Q: What does HSE12s give for a (010) slab of ZrIn2F6 (C2/m) (3.9 Å slab)?
A: The computed band gap is 4.73 eV.

Task: estimate the BEEF-vdW result for a (10-10) slab of Zr3Hf2N4 (P-3m1) (5.6 Å slab).
Answer: computed band gap 0.00 eV

Q: What does GAM give for a (11-20) slab of Co4Rh3 (R-3m) (3.9 Å slab)?
A: The computed band gap is 0.00 eV.

Q: What does HSE06 hybrid DFT give for a (0001) slab of InCa3N3 (P63/m) (7.5 Å slab)?
A: The computed band gap is 1.74 eV.

Task: estimate the HSE06 hybrid DFT result for the (010) surface of ZrPt4Pd (Cmcm) (5.9 Å film).
Answer: computed band gap 0.00 eV

Q: What does WC give for In2ZnPd8 (C2/m)?
A: The computed band gap is 0.00 eV.

Task: estimate the GW (G₀W₀@HSE06) result for ZnCN2 (R-3m).
Answer: computed band gap 4.41 eV
In the lab, ZnCN2 (I-42d) shows a band gap of 4.32 eV (indirect gap).

Task: estimate the BLYP result for a (010) slab of Na3SbCo2O6 (C2/m) (4.5 Å slab).
Answer: computed band gap 0.00 eV

Q: What does optB88-vdW give for AlNi2Nb (P4/mmm)?
A: The computed band gap is 0.00 eV.
When AlNi2Nb (Fm-3m) is measured, the band gap is 0 eV (a metal, no gap).

Task: estimate the DFT (PBEsol) result for a slab model of the (11-20) surface of CoFeMn2 (~7 Å thick, outermost Mn replaced by Cr) (remark: doubtful).
Answer: computed band gap 0.00 eV

Q: What does r2SCAN+rVV10 give for a nanosheet of PtHfSe3Te (C2/m) (1-layer)?
A: The computed band gap is 0.00 eV.

Task: estimate the HSE06 hybrid DFT result for NbGa (I41/amd).
Answer: computed band gap 0.00 eV

Q: What does SOGGA give for TaHf2Ca3N6 (C2/m)?
A: The computed band gap is 0.00 eV.

Task: estimate the WC result for a (010) slab of ZnSe (Pmmn) (6.1 Å slab).
Answer: computed band gap 1.87 eV
When bulk ZnSe (F-43m) is measured, the band gap is 2.7 eV (bulk).

Task: estimate the DFT (PBEsol) result for WNi3 (Pm-3m).
Answer: computed band gap 0.00 eV

Q: What does r2SCAN meta-GGA give for the (110) surface of monoclinic V6C5 (C2/m) (4.2 Å film)?
A: The computed band gap is 0.00 eV.
In the lab, bulk V6C5 (phase not stated) shows a band gap of 0 eV (metallic, no gap).

Q: What does HSE06 hybrid DFT give for the (11-20) surface of CuGePS (R3m) (7.5 Å film)?
A: The computed band gap is 1.17 eV.

Q: What does HSE06 hybrid DFT give for a (11-20) slab of ordered In0.75Ga0.25Te (R-3m) (10.7 Å slab) (remark: doubtful: the smearing may have much effect on the result)?
A: The computed band gap is 0.00 eV.

Q: What does DD-r2SCANH give for Zn6Se4TeS (C222)?
A: The computed band gap is 2.62 eV.

Q: What does HSE06 hybrid DFT give for a slab model of the (100) surface of AlIn8 (~10 Å thick, outermost In replaced by Ga)?
A: The computed band gap is 0.00 eV.

Task: estimate the r2SCAN meta-GGA result for EuCoRuSi2 (I-4m2).
Answer: computed band gap 0.00 eV

Task: estimate the HSE06 hybrid DFT result for a (010) slab of ordered PbS0.25Se0.75 (C2/m) (4.3 Å slab).
Answer: computed band gap 2.22 eV

Q: What does DFT (PBEsol) give for Ta5Re6Si (Cmmm)?
A: The computed band gap is 0.00 eV.

Task: estimate the HSE06 hybrid DFT result for the (10-10) surface of La3CoAl3Si2 (P-62m) (12.2 Å film).
Answer: computed band gap 0.00 eV

Task: estimate the HSE12 result for a (10-10) slab of Al3PtY3Si2 (P-62m) (5.9 Å slab).
Answer: computed band gap 0.00 eV

Q: What does HISS+SOC give for a (110) film of MgIrZn (about 9 Å thick, with In for the outermost Mg)?
A: The computed band gap is 0.00 eV.

Task: estimate the HSE06 hybrid DFT result for NiK2O2 (I4/mmm).
Answer: computed band gap 3.62 eV

Q: What does r2SCAN meta-GGA give for RuCa2Si2 (C2/m)?
A: The computed band gap is 0.00 eV.

Task: estimate the PBEsol+DMFT result for a (100) slab of Au3Mn (I4/mmm) (8.0 Å slab).
Answer: computed band gap 0.00 eV

Q: What does DFT (PBEsol) give for a slab model of the (110) surface of Pt2Nb (~10 Å thick, outermost Nb replaced by Ta)?
A: The computed band gap is 0.00 eV.

Q: What does SOGGA11 give for V2ZnMg2O8 (C2/m)?
A: The computed band gap is 3.18 eV.

Task: estimate the HISS result for a (11-20) slab of NbHf3N4 (R-3m) (7.9 Å slab).
Answer: computed band gap 0.00 eV